Calculated properties

crystal & symmetry & system & measured & theory & remark & calculated band gap [eV] \\
\hline
TaMo$_2$SiC$_4$ & P3m1, trigonal & - & - & LDA+SOC & - & 0.0 \\
Ba$_3$In$_2$O$_6$ & I4/mmm, tetragonal & (110)-plane biaxial strain: +1% & unstrained Ba3In2O6 (tetragonal, I4/mmm): band gap 2.8 eV (powder) & M08-SO & - & 4.4 \\
Fr6Se2IBr & P-6m2 & +2% biaxial strain in the (0001) plane & - & DFT (PBEsol) & - & 1.3 \\
K₂AsBr₅ & #5 & - & - & HSEsol & - & 2.8 \\
CsAuCdSe$_2$ & Cmme, orthorhombic & ε$_{biax}$ = +1.5% in the (001) plane, all other strains zero & - & RS-DDH & - & 3.1 \\
CrIr5 & P-62m & - & - & DFT-LDA & - & 0.0 \\
MgZnO2 & I41/amd & -0.75% biaxial strain in the (001) plane & Mg0.5Zn0.5O (alloy): band gap 4.5 eV (film, metastable solid solution) & hybrid DFT (HSE06) & - & 3.7 \\
Cs$_2$Rb$_2$OAt$_2$ & I4/mmm, tetragonal & - & - & r2SCAN+D3(BJ) & - & 1.3 \\
CaAl2S4 & Cccm & - & CaAl2S4 (Fddd): band gap 4.83 eV (single crystal, 13 K, optical absorption) & vdW-DF-cx & - & 3.7 \\
CdPb2I6 & C2/m & - & - & hybrid DFT (HSE06) & - & 2.8 \\
wurtzite CdO & P63mc & started as wurtzite & CdO (phase not stated): band gap 0.84 eV (100 K, indirect, thermoreflectance) & hybrid DFT (HSE06) & - & 1.1 \\
PbTe & P6$_3$/mmc, hexagonal & (11$\bar{2}$0)-plane biaxial strain: +1.2% & unstrained PbTe (Fm-3m): band gap 0.32 eV (direct) & hybrid DFT (HSE06) & - & 0.5 \\
Fe$_3$Co$_2$Ni & P2/m, monoclinic & - & - & PBEsol+SOC & - & 0.0 \\
Sc4Se5S & Pm & - & - & optB88-vdW & - & 1.0 \\
CsRbAu$_2$Br$_2$F$_4$ & Cm, monoclinic & fixed CsRbAu$_2$Cl$_2$F$_4$ cell & - & DFT (PBEsol) & doubtful & 0.9 \\
Ag$_2$HgGeS$_3$Se & Cm, monoclinic & - & - & hybrid DFT (HSE06) & - & 1.1 \\